Computed values

We ran r2SCAN+D3(BJ) on BiTeI (P3m1) and found that its average volume per atom is 39 Å³/atom. When ordered Zn₀.₇₅Hg₀.₂₅S₀.₅Te₀.₅ (P3m1) is calculated with PBEsol, the average volume per atom is 25 Å³/atom. We ran PBEsol on ordered Sn₂.₅Ge₀.₅N₄ (Pm) and found that its average volume per atom is 16 Å³/atom. When LaNbO4 (I41/a) is calculated with r2SCAN, the average volume per atom is 14 Å³/atom. As measured, LaNbO4 (C2/c) has a volume of 13.85 Å³/atom (diffraction). We ran r2SCAN on Sr₃P₄ (Fdd2) and found that its average volume per atom is 26 Å³/atom. Experiment gives Sr3P4 (Fdd2) a volume of 25.90 Å³/atom (diffraction). When Sc₂In₄O₉ (Cm) is calculated with PBEsol, the average volume per atom is 12 Å³/atom. We ran PET-OMat-S (machine-learned potential) on ordered Ga₀.₄Al₀.₆As₀.₆Sb₀.₄ (R3m) and found that its average volume per atom is 26 Å³/atom. When MoSBr (F4̄3m) is calculated with PBE, the average volume per atom is 21 Å³/atom. We ran PET-MAD-S 1.6 (machine-learned potential) on B2NP (R3m) and found that its average volume per atom is 9 Å³/atom. We ran r2SCAN on MgCdZnTe₃ (Imm2) and found that its average volume per atom is 32 Å³/atom. When MgMnS₂ (Cm) is calculated with PBE (remark: not the ground state), the average volume per atom is 18 Å³/atom. When FeCoNi₂B₂ (Fmm2) is calculated with MACE-MPA-0 (machine-learned potential), the average volume per atom is 9 Å³/atom.